Calculations on In2AlGaSb4 (space group Pm) with PET-OMat-S (machine-learned potential) (remark: without LO-TO splitting) yield a maximum zone-center phonon frequency (no LO-TO splitting) of 285 cm^-1. With rVV10, we obtain for ordered W₀.₅Mo₀.₅Se₂ (space group P6̄m2) (remark: without LO-TO splitting) a maximum zone-center phonon frequency (no LO-TO splitting) of 330 cm^-1. Calculations on RuCoAl2 (space group P4/mmm) with DFT (LDA) (remark: without LO-TO splitting) yield a maximum zone-center phonon frequency (no LO-TO splitting) of 395 cm^-1. Calculations on CrBr₂ (space group P4₂/mnm) with vdW-DF-C09 (remark: without LO-TO splitting) yield a maximum zone-center phonon frequency (no LO-TO splitting) of 221 cm^-1. Calculations on HfNiSi₂ (space group P4/mmm) with MACE-MPA-0 (machine-learned potential) (remark: without LO-TO splitting) yield a maximum zone-center phonon frequency (no LO-TO splitting) of 326 cm^-1. Calculations on an atomically thin sheet of Bi₂Se₃ (ε_biax = +2% in plane) with PET-MAD-S 1.6 (machine-learned potential) (remark: without LO-TO splitting) yield a maximum zone-center phonon frequency (no LO-TO splitting) of 175 cm^-1. Calculations on an atomically thin sheet of SnO with DFT-PBE (remark: without LO-TO splitting) yield a maximum zone-center phonon frequency (no LO-TO splitting) of 505 cm^-1. Calculations on AgInCuSn (space group Pm) with PET-OMat-S (machine-learned potential) (remark: without LO-TO splitting) yield a maximum zone-center phonon frequency (no LO-TO splitting) of 179 cm^-1. With DFT-PBEsol, we obtain for InGaAlP₃ (space group P3m1) (under biaxial strain of -2% in the (0001) plane) (remark: without LO-TO splitting) a maximum zone-center phonon frequency (no LO-TO splitting) of 444 cm^-1. Calculations on W2Cr5N7 (space group P-6m2) with PET-OMat-S (machine-learned potential) (remark: without LO-TO splitting) yield a maximum zone-center phonon frequency (no LO-TO splitting) of 614 cm^-1. With DFT-PBE, we obtain for CsCl-type ScAl (under biaxial strain of -1.2% in the (001) plane) (remark: doubtful: differences from other cells or methods may come from unequal k-meshes, smearings or other settings; without LO-TO splitting) a maximum zone-center phonon frequency (no LO-TO splitting) of 282 cm^-1. With PBE+U, we obtain for La₂PbTiO₆ (space group R3̄) (remark: without LO-TO splitting) a maximum zone-center phonon frequency (no LO-TO splitting) of 619 cm^-1. Calculations on TiTaNb₂Co₈ (space group R3m) with MACE-MPA-0 (machine-learned potential) (remark: without LO-TO splitting) yield a maximum zone-center phonon frequency (no LO-TO splitting) of 337 cm^-1. Calculations on rock-salt ZnO with DFT-PBE (remark: without LO-TO splitting) yield a maximum zone-center phonon frequency (no LO-TO splitting) of 210 cm^-1. Measurements on ZnO (P63mc) find a highest zone-centre phonon of 551.7 cm⁻¹ (single crystal, 10 K, inelastic neutron scattering). With MACE-MPA-0 (machine-learned potential), we obtain for ordered Sn₀.₅Si₀.₅O₂ (space group P2₁) (remark: without LO-TO splitting) a maximum zone-center phonon frequency (no LO-TO splitting) of 1035 cm^-1. With DFT-PBEsol, we obtain for ordered HgBr₀.₅I₀.₅ (space group I4mm) (under biaxial strain of +2% in the (110) plane) (remark: without LO-TO splitting) a maximum zone-center phonon frequency (no LO-TO splitting) of 186 cm^-1.